Calculated properties

orthorhombic perovskite BaTiO$_3$ by CHGNet 0.3.0 (machine-learned potential) => cell volume per atom 13.6 Å3/atom; vs expt.: volume = 12.87 Å³/atom (diffraction)
ordered Sn$_{0.25}$Si$_{0.75}$O$_2$ [C2] by CHGNet 0.3.0+D3(BJ) (machine-learned potential) => lowest ω$_{opt}$(Γ) (< 0 if imaginary) 71.32 cm⁻¹
CoZnAl [F-43m] by DFT (PBE) => electronic DOS in a window of about ±0.2 eV centered on the Fermi energy 0.546 states/eV per atom, mean Fermi speed 5.592 10⁵ m/s, Hill shear modulus 27.94 GPa, aggregate Young's modulus Y (VRH) 77.52 GPa, second-order elastic constant C$_{11}$ 163.3 GPa, second-order elastic constant C$_{12}$ 90.31 GPa
gamma-TiAl by DFT (PBE) (remark: without LO-TO splitting) => ω$_{max}$(Γ) 301 cm⁻¹
WSSe [P$\bar{6}$m2] by HSE06@PBE => theoretical band gap 1.30 eV; vs expt.: WSSe (P3m1): optical gap = 1.84 eV (film, 1 layer, photoluminescence band centre)
ordered Cd$_{0.5}$Hg$_{0.5}$S$_{0.5}$Te$_{0.5}$ [P3m1] by Stillinger-Weber (force field) => bulk elastic modulus 51 GPa
CaHgIn$_{10}$ [P6/mmm] by PET-OMAD-S (machine-learned potential) => cell volume per atom 28.0 Å3/atom
SrTiO3 [P63/mmc], +1% uniaxial strain along [1-100] by rigid-ion Morse (force field) => E$_{strained}$ − E$_{unstrained}$ 0.791 meV per atom, uniaxial stress (tension positive) 2.041 GPa
Ga$_4$Al$_2$P$_5$Sb [Cm], +1.6% biaxial strain in the (010) plane, other dimensions held by DFT (PBEsol) => harmonic mean of the directional hole effective masses 0.184 m_e, E$_{strained}$ − E$_{unstrained}$ 6.026 meV per atom, ⟨σ$_∥$⟩ (tension positive) 2.853 GPa
zinc-blende CuCl [F-43m] by optB86b-vdW (remark: doubtful: it includes the strain energy of another functional's geometry) => energy relative to the I41/amd phase 5.59 meV per atom
NbWS$_2$Se$_2$, isolated sheet by DFT (PBEsol) => work function 5.67 eV
TiGe$_3$O$_8$ [Immm] by DFT (PBE) => theoretical band gap 1.71 eV
W$_3$VSi$_8$ [C2/m] by LAK (remark: doubtful: it includes the strain energy of another functional's geometry) => formation energy per atom -0.25 eV per atom
CoNi2TeO6 [R3] by PET-OMat-S (machine-learned potential) => Hill shear modulus 71.02 GPa, aggregate Young's modulus Y (VRH) 184.6 GPa, second-order elastic constant C$_{11}$ 275.5 GPa, second-order elastic constant C$_{12}$ 117.2 GPa, second-order elastic constant C$_{13}$ 95.60 GPa, second-order elastic constant C$_{33}$ 227.5 GPa
ZrW5N6 [C2/m] by r2SCAN meta-GGA (remark: doubtful: it includes the strain energy of another functional's geometry) => formation energy per atom -0.28 eV per atom
nevskite (BiSe), +1% biaxial strain in the (0001) plane by PBE+D3(BJ) => ε$_{zz}$ (z normal to the (0001) plane) -1.181 %